formula	symmetry	system	theory	remark	result	expt.
Na3Ba3Sb2Bi	P-62m, no. 189	+3.6% shear strain between [11-20] and [0001]	BLYP	-	direction-averaged hole mass m_h (harmonic mean) 0.250 m₀; E(ε) − E(0) 2.805 meV atom⁻¹; shear stress σ_s 0.652 GPa	-
HfTiO4	P-421m	-0.5% biaxial strain in the (001) plane	DFT (PBEsol)	-	direction-averaged hole mass m_h (harmonic mean) 2.205 m₀; E(ε) − E(0) 0.764 meV atom⁻¹; mean in-plane stress σ_∥ (positive = tensile) -1.880 GPa	-
Zr4Pt4SnGeSi2	Pm	+1.2% uniaxial strain along [001]	DFT (r2SCAN)	-	direction-averaged hole mass m_h (harmonic mean) 0.440 m₀; E(ε) − E(0) 1.647 meV atom⁻¹; uniaxial tensile stress (negative in compression) 2.212 GPa	-
Sb2SSe2	C2/m	at 0.5 GPa	DFT-LDA	doubtful	direction-averaged hole mass m_h (harmonic mean) 0.406 m₀	-
SeBr3	Cm, no. 8	-	PBEsol+D3	-	direction-averaged hole mass m_h (harmonic mean) 2.591 m₀	-
BaPbSeTe	R3m, no. 160	-	TASK	-	direction-averaged hole mass m_h (harmonic mean) 0.555 m₀	-
GeSc2S4	Cmme, no. 67	-	DFT (r2SCAN)	-	direction-averaged hole mass m_h (harmonic mean) 0.261 m₀	-
Ag2MnWO6	R3	-	DFT (r2SCAN)	-	direction-averaged hole mass m_h (harmonic mean) 1.889 m₀; maximum site-projected spin moment 2.840 μ_B; median ħω of optical transitions 4.370 eV	-
Y2O2Te	I4/mmm	+2% biaxial strain in the (110) plane	rSCAN	-	direction-averaged hole mass m_h (harmonic mean) 0.437 m₀; E(ε) − E(0) 8.046 meV atom⁻¹; mean in-plane stress σ_∥ (positive = tensile) 3.335 GPa	-
chalcopyrite copper gallium sulfide	I-42d, no. 122	-1% uniaxial strain along [110]	GLLB-SC	-	direction-averaged hole mass m_h (harmonic mean) 0.489 m₀	unstrained CuGaS2 (I-42d): hole mass = 0.69 m_e (single crystal, Hall-effect analysis)
Ba3SnO5	P-43m, no. 215	-	DFT (PBEsol)	doubtful	direction-averaged hole mass m_h (harmonic mean) 1.034 m₀	-
Ba2BiTaO6	C2/m	+1.5% biaxial strain in the (010) plane	DFT (r2SCAN)	doubtful	direction-averaged hole mass m_h (harmonic mean) 0.419 m₀	-
BaAl2ZrO6	R32, no. 155	on the lattice of BaAl2TiO6	SCAN	-	direction-averaged hole mass m_h (harmonic mean) 0.990 m₀	-
Zn5HgTe6	P1	-	GLLB-SC	doubtful: the gap is so narrow that the bands may be inverted	direction-averaged hole mass m_h (harmonic mean) 0.314 m₀	-
C6H2Br2N2O	P212121	at 2 GPa	rVV10	doubtful	direction-averaged hole mass m_h (harmonic mean) 6.370 m₀	-
Na2TlInCl4	Imma, no. 74	on the lattice of Na2TlInBr4	DFT-LDA	-	direction-averaged hole mass m_h (harmonic mean) 2.557 m₀	-